Computed values

TlCs4Cl5 (space group I4), -2.4% uniaxial strain parallel to [100] by DFT (r2SCAN) -> V/N 40.6 Å³ per atom
CuAuZnPbSe4 (space group I-4) by DFT (r2SCAN) -> V/N 25.3 Å³ per atom
Cs2NaCdF6 (space group Fm-3m), +1.2% biaxial strain in the (001) plane by PET-MAD-S 1.6 (machine-learned potential) -> V/N 17.9 Å³ per atom
gamma''-Ni3Nb (space group I4/mmm), +2% uniaxial strain parallel to [001] by DFT (r2SCAN) -> V/N 12.1 Å³ per atom; vs measured: unstrained Ni3Nb (I4/mmm): volume 12.14 Å³/atom (diffraction)
HfTi2SiC4 (space group P3m1), +1.6% biaxial strain in the (0001) plane by TM -> V/N 13.0 Å³ per atom
GaInTeS5 (space group P1) by DFT (LDA) -> V/N 24.8 Å³ per atom
Cd3HgSe2STe (space group Cm) by PET-OMat-S+D3(BJ) (machine-learned potential) -> V/N 29.4 Å³ per atom
Sn4S7O (space group P1) by MACE-MPA-0 (machine-learned potential) -> V/N 28.7 Å³ per atom
anti-B-sesquioxide-type Mg3N2 (space group C2/m) by PET-MAD-S 1.6 (machine-learned potential) -> V/N 11.5 Å³ per atom
BaGeF6 (space group R-3m) by DFT-PBEsol -> V/N 13.7 Å³ per atom; vs measured: volume 13.63 Å³/atom (diffraction)
Ru3Pt2Ni (space group P4/mmm), -0.75% biaxial strain in the (100) plane by DFT (r2SCAN) -> V/N 13.5 Å³ per atom
NiIrMnTi (space group Pmmm) by MACE-MPA-0 (machine-learned potential) (remark: not the ground state) -> V/N 13.5 Å³ per atom
Ir2CoScB2 (space group Cccm), -1% (010) biaxial strain by hybrid DFT (HSE06) -> V/N 11.8 Å³ per atom
Cd3MgSeS3 (space group R3m) by DFT-PBEsol -> V/N 25.0 Å³ per atom
Y3ZnN (space group Pmmm) by DFT (LDA) -> V/N 20.1 Å³ per atom
AuZrBeLi (space group F-43m) by SCAN+rVV10 -> V/N 15.0 Å³ per atom
In4NAs3 (space group P3m1), at 1.5 GPa by DFT (r2SCAN) -> V/N 24.5 Å³ per atom
In2Ga3As3Bi2 (space group R3m) by hybrid DFT (HSE06) -> V/N 28.7 Å³ per atom
Al3InAs2Sb2 (space group R3m), -1.5% (0001) biaxial strain by PET-OMAD-S (machine-learned potential) -> V/N 26.7 Å³ per atom
AlTiIrNb (space group F-43m) by HISS (remark: not the ground state) -> V/N 15.5 Å³ per atom
ZnO (space group R3m) by SCAN+rVV10 -> V/N 11.7 Å³ per atom; vs measured: ZnO (P63mc): volume 11.90 Å³/atom (293 K, diffraction)
GaRhZr4 (space group I422) by PET-OMat-S (machine-learned potential) -> V/N 20.0 Å³ per atom
BiRhSe (space group P2_13), P = 10 GPa by hybrid DFT (HSE06) -> V/N 19.4 Å³ per atom
PbZrCaSrO6 (space group R3) by DFT-PBEsol -> V/N 13.9 Å³ per atom